DFT results

r2SCAN+rVV10 gives Cs2NaInSb2 (space group Ibam) (temperature: 300) a lattice thermal conductivity along the most conductive direction at 300 K (BTE, r2SCAN) of 1.71 W/mK, a direction-averaged phonon thermal conductivity of the isotopically pure crystal at 300 K from the Boltzmann transport equation with r2SCAN of 1.20 W/mK, a four-phonon scattering rate of heat-carrying phonons normalized to their total rate at 300 K (Boltzmann equation, r2SCAN functional) of 10.2 %, a MFP below which phonons contribute 50% of κ$_{lat}$ at 300 K (r²SCAN, BTE) of 25.3 nm, a lattice thermal conductivity κ$_a$ at 300 K from r2SCAN BTE calculations of 1.26 W/mK and a r2SCAN lattice thermal conductivity κ$_L$ in the b direction at 300 K from the phonon Boltzmann equation of 0.61 W/mK.
r²SCAN predicts that Cu$_4$Pd$_3$Ni (space group Im$\bar{3}$m) has an enthalpy of formation of -0.04 eV/atom.
r2SCAN, from the Fermi surface gives ZrHf$_3$N$_4$ (space group Pm$\bar{3}$m) an average unscreened plasma frequency of 9.03 eV.
Boltzmann equation in PET-MAD, on a structure that the potential relaxed and DFT didn't gives AlTaRu$_2$ (space group Fm$\bar{3}$m) (temperature: 300) a wave-like tunneling fraction of κ$_L$ at 300 K from the Boltzmann transport equation with a machine learning potential of 0.47 %, a relative contribution of four-phonon processes to the scattering of heat-carrying modes at 300 K, from the Boltzmann transport equation with a machine-learned potential of 4.5 %, a Λ$_{50}$ at 300 K (phonon BTE, MLIP) of 68.1 nm, a κ$_{ph}$(300 K) along a from Boltzmann transport with a machine-learned force field of 23.12 W/mK, a κ$_L$ along b at 300 K (BTE, MLIP) of 23.12 W/mK and a κ$_L$,c(300 K) from MLIP + phonon BTE of 23.12 W/mK. In the lab, it shows a thermal conductivity of 6.7 W/(m K) (polycrystal, 295 K, measured total).
harmonic phonons (r2SCAN, with PBEsol+U's Born charges) gives In$_2$NiLi$_2$O$_5$ (space group C2/c) a lowest Γ-point optical phonon frequency (r2SCAN, negative if imaginary) of 93 cm-1, an ω$_{max}$(Γ) (r2SCAN, no LO-TO splitting) of 651 cm-1, a r2SCAN minimum phonon frequency ω$_{min}$ over cell-doubling modes (< 0 if imaginary) of 64 cm-1, a r2SCAN imaginary soft-mode frequency (most negative value, 0 if none) of 0 cm-1, a maximum phonon frequency (r2SCAN) of 660 cm-1 and a ⟨ω$_{ph}$⟩ (r2SCAN) of 313 cm-1.
PBEsol, with HSE06's band energies gives Be$_4$MgTe$_4$S (space group P3m1) (carriers: holes) an acoustic scattering fraction of the p-type resistivity ρ$_{ac}$/ρ (nearest 5%) of 5 % and a density of states effective mass m*$_d$ of holes from HSE06 bands of 0.59 m_e.
Boltzmann equation in r2SCAN+U gives Cr$_2$NiO$_7$ (space group P$\bar{1}$) (temperature: 300) a mean relative phonon linewidth at 300 K (BTE, r2SCAN+U) of 3.55 % and a coherence fraction κ$_C$/κ$_L$ at 300 K (r2SCAN+U, BTE) of 17.26 %.
r2SCAN+rVV10 gives W$_2$Hf$_2$SrK$_3$O$_{12}$ (space group P$\bar{4}$m2) a magnetic moment of 0.00 Bohr magnetons per atom.
perturbation theory (r2SCAN) gives TaCu$_3$Te$_3$Se (space group R3m) (temperature: 600, bands: hse06, carriers: holes, doping: 19) an ε$_{inf}$ specified in the AMSET settings of 8.3.
r2SCAN+rVV10 gives AuAlO2 (space group Pna21) a volume per atom of 13.6 Å3/atom.
r²SCAN predicts that Ho4CSe3 (space group Cmmm) has a G-modulus of 62 GPa and a Young's modulus of 152 GPa.
r²SCAN gives spinel ZnGa2O4 (space group Fd-3m) (temperature: 300) a r2SCAN BTE lattice thermal conductivity along c at 300 K of 23.80 W/mK. In the lab, it shows a thermal conductivity of 19.46 W/(m K) (polycrystal, 295 K).
r2SCAN+rVV10 gives Os$_5$Sc$_{15}$C$_{19}$ (space group Cm) an enthalpy of formation of -0.54 eV/atom.
r²SCAN gives WNb$_2$La$_2$SrO$_{12}$ (space group C2/c) (temperature: 1500, phases: crystal) a crystal volume V at T = 1500 K from ab initio MD of 14.98 Å3/atom.
r2SCAN+U gives CeTiO4 (space group I41/amd) a magnetic moment of 0.00 Bohr magnetons per atom.
r²SCAN gives a (111)-oriented surface of CoMnAs (space group F$\bar{4}$3m) an E$_{surf}$ of 1.52 J/m².
HSE gives ZnAg$_2$SiO$_4$ (space group C222$_1$) a calculated direct gap E$_g$^dir of 2.51 eV.
r²SCAN predicts that LiCu2Si3P3S3 (space group P31m) has a calculated band gap E$_g$ of 0.62 eV.
r2SCAN+rVV10 gives LiGa6Si (space group Cmce) a bulk modulus B of 61 GPa.
r²SCAN predicts that CuCo$_4$Nb$_3$Ti$_2$Ge$_5$ (space group C2) has a lattice thermal conductivity κ$_a$ at 300 K from r2SCAN BTE calculations of 17.92 W/mK, a r2SCAN lattice thermal conductivity κ$_L$ in the b direction at 300 K from the phonon Boltzmann equation of 19.41 W/mK, a r2SCAN BTE lattice thermal conductivity along c at 300 K of 17.91 W/mK, a MFP below which phonons contribute 50% of κ$_{lat}$ at 300 K (r²SCAN, BTE) of 68.3 nm, a direction-averaged phonon thermal conductivity of the isotopically pure crystal at 300 K from the Boltzmann transport equation with r2SCAN of 19.28 W/mK and a four-phonon scattering rate of heat-carrying phonons normalized to their total rate at 300 K (Boltzmann equation, r2SCAN functional) of 2.8 %.
r²SCAN gives LiBi3 (space group Pmmm) a crystallographic density D$_x$ of 8.95 g/cm³, a signed distance to the hull of all other phases (positive above) of 81 meV per atom, a cohesive energy of the solid of 2.23 eV/atom and a DOS at E$_F$ of 0.41 per eV per atom.
r2SCAN+rVV10 gives TiN$_4$O$_{12}$ (space group P2$_1$/c) an enthalpy of formation of -0.81 eV/atom.
r2SCAN+rVV10 gives Na$_3$PSe$_4$ (space group P$\bar{4}$2$_1$c) a crystallographic density D$_x$ of 3.62 g/cm³, a signed distance to the hull of all other phases (positive above) of -27 meV per atom and a cohesive energy of the solid of 3.12 eV/atom.
r2SCAN+D4 predicts that Sb$_4$As$_2$Te$_3$ (space group P$\bar{3}$m1) has an imaginary part of the interband dielectric function averaged over 800–2500 nm of 96.9.
r2SCAN with independent particles and HSE06's gap, where absorption reaches 1 per μm predicts that Ga$_8$In$_4$Zn$_2$Li$_6$Se$_{12}$S$_5$ (space group P$\bar{3}$m1) (remark: 0.50 eV above the gap) has an optical absorption edge taken at α = 1 μm⁻¹ of 1.77 eV.
r2SCAN, harmonic gives CuCaO$_3$ (space group Pnma) a lowest Γ-point optical phonon frequency (r2SCAN, negative if imaginary) of 123 cm-1, an ω$_{max}$(Γ) (r2SCAN, no LO-TO splitting) of 586 cm-1, a r2SCAN minimum phonon frequency ω$_{min}$ over cell-doubling modes (< 0 if imaginary) of 67 cm-1, a r2SCAN imaginary soft-mode frequency (most negative value, 0 if none) of 0 cm-1, a maximum phonon frequency (r2SCAN) of 586 cm-1 and a ⟨ω$_{ph}$⟩ (r2SCAN) of 304 cm-1.
GGA-PBEsol predicts that a (20$\bar{2}$1)-oriented surface of IrSb (space group P6$_3$/mmc) has an electron work function of 4.58 eV.
r2SCAN+rVV10 gives a (111)-oriented surface of S$_{10}$As$_8$O$_{12}$ (space group Cm) an E$_{surf}$ of 0.12 J/m².
r2SCAN+rVV10 gives ZnCd$_3$Ge$_2$Si$_2$As$_8$ (space group P$\bar{4}$) a calculated band gap E$_g$ of 0.66 eV.
r²SCAN predicts that a (0001)-oriented surface of C40 TaSi$_2$ (space group P6$_4$22) has an electron work function of 4.21 eV. Experiment gives TaSi2 (P6422) a work function of 4.75 eV.
r2SCAN+rVV10 gives NiPtS2Cl2 (space group R-3m) a calculated band gap E$_g$ of 1.41 eV.
Boltzmann equation in PET-MAD, on a structure that the potential relaxed and DFT didn't predicts that ZnMgS$_2$ (space group P$\bar{4}$m2) (temperature: 300) has an isotropic average of the lattice thermal conductivity κ$_l$ at 300 K from MLP-based BTE calculations of 21.05 W/mK, a maximum directional lattice thermal conductivity κ$_{lat}$ at T = 300 K (BTE with MLIP force constants) of 23.16 W/mK, a phonon thermal conductivity κ$_{ph}$ in the direction where it is lowest, from the Boltzmann equation with an ML potential at 300 K of 16.81 W/mK, a ratio of largest to smallest principal lattice thermal conductivity at 300 K from the phonon Boltzmann equation with a machine-learnt potential of 1.38, a directionally averaged lattice thermal conductivity κ$_L$ of the isotopically pure crystal at 300 K from the phonon BTE with an ML potential of 22.29 W/mK and a mean relative phonon linewidth at 300 K (BTE, machine-learning potential) of 0.82 %.